Simulation summary

We ran HSE12 on TaRu2 (space group Cmmm, No. 65) and found that its minimum optical phonon frequency ω_min at the Γ point (imaginary modes negative) is 96.64 1/cm. When LiInS2 (space group P-3m1, No. 164) is calculated with r²SCAN, the V/N is 18.8 Å^3/atom. In the lab, LiInS2 (Pna21) shows a volume of 22.43 Å³/atom (diffraction). When Li3H2F (space group P-3m1, No. 164) is calculated with vdW-DF-cx, the minimum optical phonon frequency ω_min at the Γ point (imaginary modes negative) is 206.4 1/cm. We ran r²SCAN on HfTiCN (space group I41md, No. 109) and found that its phonon-limited in-plane resistivity ρ_ab at 300 K is 16.78 μΩ-cm, its phonon resistivity ρ_ph parallel to c at T = 300 K is 26.20 μΩ-cm, its electron-phonon coupling constant λ is 0.472 and its electron MFP at 300 K is 6.232 nm. When ZrRh3 (space group Pm-3m, No. 221) (on the lattice of TiRh3) is calculated with PET-OMAD-S (machine-learned potential), the minimum optical phonon frequency ω_min at the Γ point (imaginary modes negative) is 190.8 1/cm. We ran r2SCAN+D3(BJ) on Sc4Se3SCl4 (space group Fmm2) and found that its maximum first-shell S–neighbour separation r_max is 2.598 angstrom. When LaScGa4 (space group P6/mmm) is calculated with r2SCAN+SOC, the V/N is 20.3 Å^3/atom. When ordered PbSe0.5Te0.5 (space group R-3m, No. 166) (+1.5% biaxial strain in the (0001) plane) is calculated with HISS+SOC (remark: doubtful: the gap is so narrow that the bands may be crossed or inverted), the computed minimum direct energy gap is 0.254 eV. In experiments on unstrained PbSe0.5Te0.5 (alloy, Fm-3m), the band gap is 0.3 eV (300 K, optical gap). When ZrSi4C5 (space group I-4, No. 82) (on the lattice of TiSi4C5) is calculated with r²SCAN, the average distance from each atom to its closest neighbor is 1.890 angstrom and the mean bond length between the Zr site and its 4 nearest neighbours is 2.141 angstrom. We ran HSE on Pb6S5 (space group C2/m, No. 12) (+1% biaxial strain in the (001) plane) and found that its strain energy E_s is 0.851 meV per atom and its direction-averaged in-plane stress σ_ip (positive for tension) is 0.488 GPa. When SrLaPd2 (space group P4/mmm) is calculated with PBEsol+SOC (remark: doubtful), the average Fermi velocity is 4.773 10⁵ m/s. When HfAg2 (space group P4/nmm, No. 129) is calculated with rev-vdW-DF2 (remark: doubtful), the electronic density of states near the Fermi level (within about 0.2 eV) is 0.367 states/eV per atom.